Calculated properties

PBE run on tetragonal YZnAsO (100) surface (space group P4/nmm), 5.9 Å film finished: ionization potential = 3.49 eV
PET-OMat-S+D3(BJ) (machine-learned potential) run on monoclinic In₃Al₃As₂PBi₃ (space group Cm) finished: volume per atom = 29.7 Å3/atom
LDA run on rock-salt titanium(IV) carbide (110) surface (space group Fm3̄m), 7.7 Å film finished: calculated energy gap = 0.00 eV
r2SCAN run on Ti2NbVO8 (space group P1), neutral H interstitial, 36-atom cell (remark: doubtful) finished: net magnetic moment of the simulation cell (spin only) = 7 Bohr magnetons
PBE0@PBE run on GaPO4 (space group I-4) finished: calculated smallest direct gap = 7.786 eV; vs measured: GaPO4 (P3121): band gap 7.1 eV
WC run on indium monoantimonide (110) surface, 13.7 Å film (remark: doubtful: it includes the strain energy of another functional's geometry) finished: surface energy per unit area = 0.43 J m-2
PBEsol run on monoclinic Pd₄Si₃Ge (space group Pm) finished: formation energy from the elements = -0.59 eV atom⁻¹
PET-MAD-S 1.6 (machine-learned potential) run on tetragonal Cd₃F₂Br₄ (space group I4/mmm) finished: volume per atom = 30.1 Å3/atom